HSE06@PBE run on cubic perovskite lanthanum aluminium oxide finished: calculated direct gap Eg,dir = 5.315 eV [observed: LaAlO3 (perovskite, R-3c): band gap 5.6 eV]
PBE run on orthorhombic Ba2ZrTiO6 [Amm2, #38], (001) plane strained biaxially by +3% finished: calculated direct gap Eg,dir = 2.986 eV
HSE06@PBE run on orthorhombic magnesium silicon nitride [Pna21, #33], under uniaxial strain of -1% in the [100] direction finished: calculated direct gap Eg,dir = 5.829 eV [observed: MgSiN2 (Pna21): smallest direct gap 6.35 eV (film, optical transmittance)]
PBE run on orthorhombic Hf2GeSiO8 [Cmm2, #35] finished: calculated direct gap Eg,dir = 2.606 eV
HSE06@PBE run on orthorhombic ordered Sn0.625Ge0.375O [Imm2, #44], (001) plane strained biaxially by +0.75% finished: calculated direct gap Eg,dir = 1.216 eV
WC run on ordered GeS1.5Se0.5, ultrathin sheet finished: calculated direct gap Eg,dir = 0.331 eV
HSE06@PBE run on Sb2SeTe2, sheet, -0.5% biaxial strain in its plane (remark: doubtful) finished: calculated direct gap Eg,dir = 1.324 eV
PBE0@PBE run on antifluorite Li2Te [Fm-3m], +0.75% uniaxial strain along [001] finished: calculated direct gap Eg,dir = 4.537 eV
MS2 run on tetragonal ordered In0.5Al0.5N [I-42d, #122], (001) plane strained biaxially by +1.2% finished: calculated direct gap Eg,dir = 1.435 eV [observed: In0.5Al0.5N (alloy, wurtzite, P63mc): optical gap 2.56 eV (film, sputtered on sapphire, degenerate n-type 10^20-10^21 cm-3, Burstein-Moss shifted)]
HSE06 run on trigonal GaAlBN3 [P3m1, #156], pressure: 5 GPa finished: calculated direct gap Eg,dir = 4.887 eV
LDA run on trigonal PbMgSeTe [P3m1, #156], pressure: 4.5 GPa finished: calculated direct gap Eg,dir = 0.856 eV
GW (G₀W₀@PBE) run on lithium fluoride finished: calculated direct gap Eg,dir = 13.55 eV [observed: band gap 13.6 eV (direct)]